DFT results

- orthorhombic Hf3Pt in Cmcm, orthorhombic: DFT (PBEsol) lowest optical-branch frequency at the BZ center (negative for an imaginary mode) 49.21 cm^-1
- tetragonal LaMg5 in P4/mmm, tetragonal: r2SCAN meta-GGA heat of formation -0.05 eV/atom
- trigonal O8SrZn7 in P3m1, trigonal: rigid-ion Morse (force field) lowest optical-branch frequency at the BZ center (negative for an imaginary mode) 78.43 cm^-1
- tetragonal Ac2O4Zn in I4/mmm, tetragonal, ε_biax = -1% in the (001) plane: MACE-MPA-0+D3(BJ) (machine-learned potential) mean in-plane stress σ_∥ (positive = tensile) -2.634 GPa
- CsTaCl3 in P63/mmc: DFT (PBEsol) (remark: doubtful: a missing or small moment may come from starting with too little spin, or none) density of states within about 0.2 eV of the Fermi energy 0.338 states/eV per atom
- hexagonal Pt2SnU in P6_3/mmc, hexagonal, ε_biax = +0.8% in the (0001) plane: HSE06 hybrid DFT (remark: doubtful) atomic volume 22.0 Å³ per atom
- Y4CNS2 in P2/m, +1.6% biaxial strain in the (001) plane, other dimensions held: HSE06 hybrid DFT density of states within about 0.2 eV of the Fermi energy 0.198 states/eV per atom, E(ε) − E(0) 8.204 meV/atom, mean in-plane stress σ_∥ (positive = tensile) 4.407 GPa
- monoclinic PSbTe3 in C2/m, monoclinic: r²SCAN+D3(BJ) heat of formation 0.05 eV/atom
- Mg4SnSiO8 in P3m1: WC (remark: doubtful: it includes the strain energy of another functional's geometry) heat of formation -2.57 eV/atom
- CuCNS in P63mc, -4.5% uniaxial strain along [11-20], other dimensions held: DFT-LDA theoretical bandgap 2.03 eV [experiment: unstrained CuCNS (P63mc): band gap 3.6 eV]
- orthorhombic BiHf2Sb3 in Fmm2, orthorhombic: HSEsol density of states within about 0.2 eV of the Fermi energy 0.154 states/eV per atom
- rhombohedral ordered In0.125Ga0.375Al0.5As in R3m, rhombohedral: GFN1-xTB (tight binding) atomic volume 22.9 Å³ per atom
- monoclinic ClGaS in P2_1/m, monoclinic: HSE06+D3 theoretical direct gap E_g,dir 4.324 eV, relative energy vs. the R3m polymorph 16.14 meV/atom
- karelianite (O3V2): r2SCAN meta-GGA atomic volume 10.1 Å³ per atom [experiment: volume 9.88 Å³/atom (diffraction)]
- C2H6Zn in P21/c, at 6 GPa: GW (G0W0 from r²SCAN) theoretical bandgap 5.81 eV
- trigonal Al2LaLuO6 in P-3m1, trigonal, under 20 GPa: HSE06 hybrid DFT length of lattice vector a 3.411 Å, c-axis length 11.19 Å, ρ 6.834 g/cc, ⟨d_NN⟩ 1.886 Å, minimum first-shell coordination distance d_min of La 2.287 Å, distance from La to its farthest first-shell neighbor 2.287 Å